r2SCAN predicts that PtGe3Se3Te in P4/mmm (-2% uniaxial strain along [110]) has a unit-cell edge length a of 5.573 Å, a c-axis lattice parameter of 5.503 Å, a mass density of 7.558 g/cm³, a mean NN distance of 2.751 Å, a shortest bond length from Pt to its first coordination sphere of 2.751 Å and a maximum distance from Pt to its first-shell neighbors of 2.787 Å.
PBEsol gives silver indium selenide in P3m1 a D(EF) of 0.208 states/eV per atom, a GH of 9.96 GPa, a modulus of elasticity (Hill average) of 28.05 GPa, a stiffness matrix element C11 of 67.42 GPa, a stiffness matrix element C12 of 51.32 GPa and a stiffness matrix element C13 of 36.10 GPa.
PBEsol gives ScInGa2O6 in R3 (R3 order with 25% unlike pairs) a volume per atom of 10.9 Å³/atom.
r2SCAN+D3(BJ) gives cubic aluminium fluoride (+2% biaxial strain in the (001) plane, other dimensions held) a strain-induced change in total energy of 9.245 meV/atom and an avg. in-plane stress (+ = tension) of 6.324 GPa.
PBE+D3(BJ) predicts that CaMg2Bi2 in P-3m1 (remark: without LO-TO splitting) has a highest-frequency Γ mode without LO–TO splitting of 242 cm-1.
PBEsol gives SiGe in R-3m a direction-averaged hole mass mh (harmonic mean) of 0.152 m_e.
optB86b-vdW gives rock-salt lead(II) sulfide a theoretical band gap of 0.38 eV. In the lab, PbS (Fm-3m) shows a band gap of 0.41 eV (powder, diffuse reflectance).
PET-OMat-S (machine-learned potential) predicts that Y3ReB7 in Cmcm (-1.6% biaxial strain in the (001) plane) has a volume per atom of 11.6 Å³/atom. Experiment gives unstrained Y3ReB7 (Cmcm) a volume of 11.98 Å³/atom (diffraction).